According to DFT (r2SCAN), Sr<sub>2</sub>Ca<sub>2</sub>AsBiO (I4mm) (+1.5% biaxial strain in the (110) plane) has a cell length a of 4.748 angstrom, a unit-cell parameter c of 17.10 angstrom, a crystal density of 4.784 g/cm³, an avg. NN distance r<sub>NN</sub> of 2.786 angstrom, a minimum distance from Sr to its nearest neighbors of 2.543 angstrom and a longest Sr bond length in the first coordination shell of 3.477 angstrom.
At the MACE-MPA-0 (machine-learned potential) level, Ni2Co4Pd (R3m) shows a wavenumber of the lowest-lying optical phonon at the Brillouin zone centre (negative if imaginary) of 63.12 cm⁻¹.
According to HISS, CI<sub>2</sub>Se<sub>4</sub> (Pna2<sub>1</sub>) (at 4 GPa) has a computed band-gap energy of 2.36 eV.
According to MACE-MPA-0 (machine-learned potential), CoNi<sub>2</sub>InSb (P-6m2) (+0.75% uniaxial strain along [1-100]) has a cell volume per atom of 15.7 Å3/atom.
According to rVV10, C7H10O5 (P21) (at 3 GPa) (remark: doubtful: two programs disagree under rVV10) has a m<sub>e</sub>* of 4.04 mₑ.
At the mBEEF level, Nb5Ga2C3 (R-3m) shows a computed band-gap energy of 0.00 eV.
At the hybrid DFT (HSE06) level, Al<sub>4</sub>SiC<sub>4</sub> (P6<sub>3</sub>mc) (-3% biaxial strain in the (0001) plane) shows a m<sub>e</sub>* of 0.33 mₑ.
According to DFT (r2SCAN), ZrCr<sub>2</sub>AlC<sub>2</sub> (P6<sub>3</sub>/mmc) has a bulk modulus of 152 GPa.
At the AM05 level, Cu<sub>2</sub>CdPbTe<sub>4</sub> (I-42m) shows a N(E) within ~0.2 eV of E<sub>F</sub> of 0.275 states/eV per atom.
At the DD-PBE0 level, Ga<sub>2</sub>S<sub>2</sub>Te (I4<sub>1</sub>md) (-3% biaxial strain in the (110) plane) shows a computed band-gap energy of 2.95 eV.
According to DFT (LDA), Au<sub>2</sub>GaSn<sub>2</sub> (Cmc2<sub>1</sub>) (+1.2% uniaxial strain along [010]) has a N(E) within ~0.2 eV of E<sub>F</sub> of 0.258 states/eV per atom.
According to vdW-DF-C09, V<sub>2</sub>MoSe<sub>2</sub>Te<sub>4</sub> (P3m1) has a N(E) within ~0.2 eV of E<sub>F</sub> of 0.326 states/eV per atom, a spin polarization near the Fermi level of 5.44 % and a maximum atom-resolved spin moment of 1.006 Bohr magnetons.
At the PET-OMAD-S (machine-learned potential) level, Sc<sub>4</sub>GaC<sub>2</sub>Pb (P-6m2) shows an elastic constant C<sub>44</sub> of 39.59 GPa, a Poisson's ratio (Voigt–Reuss–Hill average) of 0.243, a longitudinal wave velocity of the polycrystalline aggregate of 5.120 km s⁻¹, an aggregate shear-wave velocity V<sub>S</sub> of 2.985 km s⁻¹ and an elastic Debye temperature θ<sub>D</sub> of 378.9 K.
According to r²SCAN-L, Li<sub>2</sub>CaPbCl<sub>6</sub> (R3) (+3% uniaxial strain along [0001], other dimensions held) has a m<sub>e</sub>* of 1.26 mₑ.
At the PBEsol0 level, Cd<sub>5</sub>Se<sub>4</sub>Te (R3m) shows a computed lowest direct bandgap of 1.433 eV. Experimentally, CdSe0.8Te0.2 (alloy, P63mc) has a band gap of 1.56 eV (film, optical absorption).
According to DFT-PBEsol, FeCoO4 (Imm2) (on the lattice of FeIrO4) has an avg. NN distance r<sub>NN</sub> of 1.898 angstrom and an average distance from the Co site to its 6 nearest neighbors of 1.919 angstrom.
According to MACE-MPA-0 (machine-learned potential), Y<sub>3</sub>Ni<sub>4</sub>Sn<sub>4</sub> (Immm) has a G<sub>H</sub> of 39.50 GPa, a Hill-averaged Young's modulus of 104.3 GPa, a Poisson's ratio (Voigt–Reuss–Hill average) of 0.320, a longitudinal wave velocity of the polycrystalline aggregate of 4.512 km s⁻¹, an aggregate shear-wave velocity V<sub>S</sub> of 2.321 km s⁻¹ and an elastic Debye temperature θ<sub>D</sub> of 284.6 K.
According to DFT-PBEsol, Hf<sub>3</sub>Te<sub>2</sub>Se (R32) has an elastic constant C<sub>44</sub> of 118.5 GPa, a Poisson's ratio (Voigt–Reuss–Hill average) of 0.261, a longitudinal wave velocity of the polycrystalline aggregate of 4.328 km s⁻¹, an aggregate shear-wave velocity V<sub>S</sub> of 2.463 km s⁻¹ and an elastic Debye temperature θ<sub>D</sub> of 293.7 K.
At the SCAN level, AuZn2Ge (P4/mmm) shows a cell volume per atom of 16.0 Å3/atom.
According to DFT-PBEsol, Li<sub>4</sub>MnPd<sub>5</sub> (P4/mmm) (remark: not the ground state) has a spin polarization near the Fermi level of -7.96 %, a G<sub>H</sub> of 37.98 GPa, a Hill-averaged Young's modulus of 100.5 GPa, an elastic constant C<sub>11</sub> of 121.5 GPa, an elastic constant C<sub>12</sub> of 80.08 GPa and an elastic constant C<sub>13</sub> of 80.45 GPa.
At the ωB97X level, Kr (P6<sub>3</sub>/mmc) shows a computed band-gap energy of 12.93 eV. When Kr (solid, Fm-3m) is measured, the band gap is 11.61 eV.
At the AM05 level, Sn<sub>2</sub>Si<sub>4</sub>C<sub>3</sub>Ge<sub>3</sub> (Pmm2) (-1% biaxial strain in the (010) plane) shows a N(E) within ~0.4 eV of E<sub>F</sub> of 0.063 states/eV per atom.
At the PET-OMAD-S (machine-learned potential) level, NiSi (C2/m) shows a G<sub>H</sub> of 82.35 GPa, a Hill-averaged Young's modulus of 214.6 GPa, a Poisson's ratio (Voigt–Reuss–Hill average) of 0.303, a longitudinal wave velocity of the polycrystalline aggregate of 6.910 km s⁻¹, an aggregate shear-wave velocity V<sub>S</sub> of 3.675 km s⁻¹ and an elastic Debye temperature θ<sub>D</sub> of 536.8 K. As measured, NiSi (Pnma) has a Young's modulus of 132 GPa (average for polycrystalline thin film) and a Debye temperature of 497 K (single crystal, calorimetric, T^3 term of the low-temperature specific heat).
At the DFT (LDA) level, AlB2-type CrB<sub>2</sub> (P6/mmm) (-1% uniaxial strain along [0001]) shows a N(E) within ~0.4 eV of E<sub>F</sub> of 0.648 states/eV per atom and a maximum atom-resolved spin moment of 1.357 Bohr magnetons. In experiments on unstrained CrB2 (hexagonal C32 (AlB2-type), P6/mmm), the ordered moment is 0.5 μB (single crystal, for Cr, neutron scattering).